Formula	Symmetry	System	Theory	Remark	Result	measured
CuMgCrTe3	P3m1	-	r2SCAN+rVV10	-	ΔHf -0.49 eV per atom	-
Fe2Pd3Zn	Cmmm	-	r2SCAN	-	rigidity modulus 63 GPa; modulus of elasticity in tension 168 GPa	-
Fe3Au	Pm-3n	-	r2SCAN	-	rigidity modulus 64 GPa; modulus of elasticity in tension 169 GPa	-
VFeRuGe	F-43m	double counting: fixed, bands: r2scan, kelvin: 600	r2SCAN+DMFT at 600 K with a fixed double counting	-	magnetic-ion contribution to the states at the poorer edge of the DMFT gap (0 if there is no gap or a wide band sets it) 0.00 %	-
Na3Sr5Nb4V4O24	C2	-	r2SCAN	-	mass per unit volume 5.08 g/cm^3; formation energy ΔEcp relative to the most competing phases 23 meV atom⁻¹; cohesive energy per atom 6.06 eV per atom; DOS at the Fermi level 0.08 per eV per atom	-
Rb3CaY3Te7	R3m	-	r2SCAN+rVV10	-	rigidity modulus 19 GPa; modulus of elasticity in tension 47 GPa	-
MgGeO3 (magnesium metagermanate)	P2_1/m	-	r2SCAN	-	calculated band gap 3.51 eV	MgGeO3 (Pbca): optical gap 5.68 eV (polycrystal, 295 K, diffuse reflectance)
VMoN2	P6_3/mmc	-	r2SCAN	-	ΔHf -0.82 eV per atom	-
W3SiN6	P31m	-	r2SCAN	-	atomic volume 10.8 Å³ per atom	-
MgSn(AsO4)2	C2/m	-	r2SCAN	-	atomic volume 12.3 Å³ per atom	-
Fe2PdAg	P4/mmm	-	r2SCAN	the magnetic order is undecided	magnetization M 1.53 μB/atom	-
VAl3C3	P6_3/mmc	-	r2SCAN	-	bulk modulus 183 GPa	-
pyrochlore cadmium pyroantimonate	-	-	HSE06	-	calculated band gap 2.21 eV	-
(101)-oriented MgCoNi surface	Imma	-	r2SCAN	-	surface energy 1.83 J/m2	-
LaAlZrO5	Pbam	-	r2SCAN	-	atomic volume 12.9 Å³ per atom	-
Ti8RuCu2Te	P-1	-	HSE06+D3	-	calculated band gap 0.00 eV	-
TiMoN2	P6_3/mmc	-	r2SCAN	-	mass per unit volume 7.33 g/cm^3; formation energy ΔEcp relative to the most competing phases 202 meV atom⁻¹; cohesive energy per atom 6.01 eV per atom; DOS at the Fermi level 0.69 per eV per atom	-
ordered AlTe0.5S2.5	P3m1	-	r2SCAN+rVV10	-	ΔHf -0.71 eV per atom	-
MnNiAs	P-62m	-	r2SCAN	-	bulk modulus 118 GPa	-
PtGaSi2	C2/m	-	r2SCAN	-	formation energy ΔEcp relative to the most competing phases 91 meV atom⁻¹; cohesive energy per atom 4.80 eV per atom; DOS at the Fermi level 0.24 per eV per atom	-
V2MoO5	C2/m	-	r2SCAN+U	-	ΔHf -2.12 eV per atom	-
Li4CrSi5N10	Cm	-	G0W0 from r2SCAN	-	lowest direct Eg^QP (G0W0 from r2SCAN) 2.92 eV; offset of the smallest direct gap above the band gap in G0W0 starting from r2SCAN 0.02 eV	-
Cr2Sn2S5	P-1	-	r2SCAN+rVV10	the magnetic order is undecided	magnetization M 0.00 μB/atom	-
Ge3MoN4	R3m	-	r2SCAN	-	mass per unit volume 6.10 g/cm^3; formation energy ΔEcp relative to the most competing phases 135 meV atom⁻¹; cohesive energy per atom 4.68 eV per atom; DOS at the Fermi level 0.09 per eV per atom	-
Mg2NbN3	Cmcm	-	DD-r2SCANH with spin-orbit coupling	-	DD-r²SCANH Eg(min. direct) − Eg(fundamental) 0.14 eV	-
RhVS3	R-3	-	r2SCAN+rVV10	-	largest site-resolved magnetic moment 1.49 Bohr magnetons; magnetic polarization J 0.00 T; energy change from FM to the most stable non-FM ordering -82 meV per magnetic atom	-
MnS2 (manganese disulfide)	Fd-3m	-	r2SCAN+rVV10	-	mass per unit volume 3.63 g/cm^3; formation energy ΔEcp relative to the most competing phases 6 meV atom⁻¹; cohesive energy per atom 4.00 eV per atom; DOS at the Fermi level 0.04 per eV per atom	MnS2 (hauerite, Pa-3): density 3.4816 g/cm³ (X-ray)
Sn3S5	C2/m	-	r2SCAN+rVV10	-	atomic volume 24.3 Å³ per atom	-
Th2HfO6	P2/c	-	r2SCAN	-	magnetization M 0.00 μB/atom	-
Te2S5	P3_121	-	r2SCAN+rVV10	-	ΔHf 0.04 eV per atom	-
Sm2Nb2O7	Fd-3m	-	r2SCAN	-	atomic volume 13.0 Å³ per atom	-
YHf3N3	I4132	-	r2SCAN	-	magnetization M 0.00 μB/atom	-